* Br5 Fr4 Rb1 in Immm: HSE06 lattice parameter along the a axis 5.216 Å, length of lattice vector b 7.420 Å, lattice parameter c 26.20 Å, D_calc 4.510 g/cm3, average nearest-neighbour interatomic distance 3.655 Å, shortest interatomic distance d_min 3.552 Å
* LaIrO4 in P21/c, (001) surface, 7.4 Å film: BEEF-vdW density of states within about 0.2 eV of the Fermi energy 0.608 states/eV per atom
* Cl5 Cs2 Hf1 I1 in I4mm: HSE06 (remark: doubtful) electron effective mass m* 1.87 m₀
* thortveitite-type Sc₂Ge₂O₇ in C2/m, substitutional Y impurity at the Sc site, site fraction 1/6: revPBE0 computed maximum gap around the Fermi energy 7.049 eV, computed highest occupied to lowest unoccupied eigenvalue gap 7.049 eV
* ordered CaIn₀.₅Ga₀.₅N in P4mm, neutral missing Ga atom, 24-atom host supercell, chemical potentials taken from the elemental phases: PET-MAD-S 1.6 (machine-learned potential) formation energy 2.46 eV
* Ge1 Hf1 O8 Si2 in Cmm2, (1 0 0) surface plane, 9.2 Å thick film: r²SCAN ionization potential 7.33 eV
* S7 Ta1 Te1 W3 in P1, neutral missing S atom (site 5 of 7), periodic cell with 24 atoms: rVV10 (remark: doubtful: it relaxed to a cell whose proportions differ from the given one's by over 8%) density of states within about 0.4 eV of the Fermi energy 0.321 states/eV per atom
* C2 Hf4 N3 Zr1 in C2/m, (1 0 0) surface plane, 4.7 Å thick film: HSE06 computed electronic band gap 0.00 eV
* LaYAu4 in P4/mmm, (101) surface, 10.4 Å film: r²SCAN average nearest-neighbour interatomic distance 2.971 Å, z_max − z_min of the slab's atomic positions 9.025 Å, shortest interatomic distance d_min 2.884 Å
* Ga2 Se4 Zn1 in Fd-3m: MACE-MPA-0+D3(BJ) (machine-learned potential) shear modulus (VRH average) 26.49 GPa, Hill-averaged Young's modulus 71.33 GPa, c11 93.37 GPa, c12 69.20 GPa, c44 44.48 GPa, Voigt-Reuss-Hill Poisson ratio ν_VRH 0.346
* hexagonal perovskite Ba₅Nb₄O₁₅: N12-SX computed maximum gap around the Fermi energy 4.400 eV, computed highest occupied to lowest unoccupied eigenvalue gap 4.400 eV [observed: band gap = 3.78 eV (powder, diffuse reflectance)]
* C3 N2 Nb1 Ti4 in R-3m, substitutional Cr impurity at the Ti site (site 1 of 2), site fraction 1/16: r²SCAN substitutional energy 2.43 eV
* Föppl-structure LiO, substitutional As impurity at the O site, x_As = 25%: mBEEF computed highest occupied to lowest unoccupied eigenvalue gap 0.000 eV
* Ti2TaSi6 in C222, neutral Ta-on-Ti antisite, 36-atom cell: r²SCAN average outward displacement of the defect's nearest neighbors 0.023 Å, largest host-atom relaxation distance 0.036 Å
* Cu4 Mn1 Zr1 in F-43m: PET-OMat-S (machine-learned potential) formation energy per atom -0.04 eV atom⁻¹
* LaYFe2CGe2 in Cm, neutral H interstitial, 28-atom cell: r²SCAN density of states within about 0.4 eV of the Fermi energy 0.518 states/eV per atom
* Ca2 I6 Pb1 in P-31m: MACE-MPA-0+D3(BJ) (machine-learned potential) shear modulus (VRH average) 5.59 GPa, Hill-averaged Young's modulus 14.57 GPa, c11 30.22 GPa, c12 10.30 GPa, c13 6.47 GPa, c33 13.88 GPa
* Ga2 Ni3 Sc1 in P6₃/mmc, (10-10) surface plane, 10.5 Å thick film: r²SCAN+rVV10 density of states within about 0.2 eV of the Fermi energy 0.591 states/eV per atom
* SrInB2O6 in R-3, Si substituting for B, 1 in 8: GGA-PBEsol density of states within about 0.4 eV of the Fermi energy 0.444 states/eV per atom
* N1 Sc3 Zn1 in R-3c, (10-10) surface plane, 7.1 Å thick film: GGA-PBEsol electron work function 3.16 eV
* Ir1 Ni1 Se4 in C2/m, freestanding sheet, 3-layer slab: r²SCAN-L electron work function 5.38 eV
* La1 Mg1 Ru1 in P31m, neutral missing Ru atom (next to 6 La and 3 Mg), periodic cell with 27 atoms: r²SCAN density of states within about 0.4 eV of the Fermi energy 0.543 states/eV per atom
* Mo6 Nb1 in R-3m: r²SCAN V/N 16.0 A^3/atom
* ScIn2AlN4 in R3m, Pb substituting for Al, 1 in 4: MACE-MPA-0 (machine-learned potential) substitutional energy 5.22 eV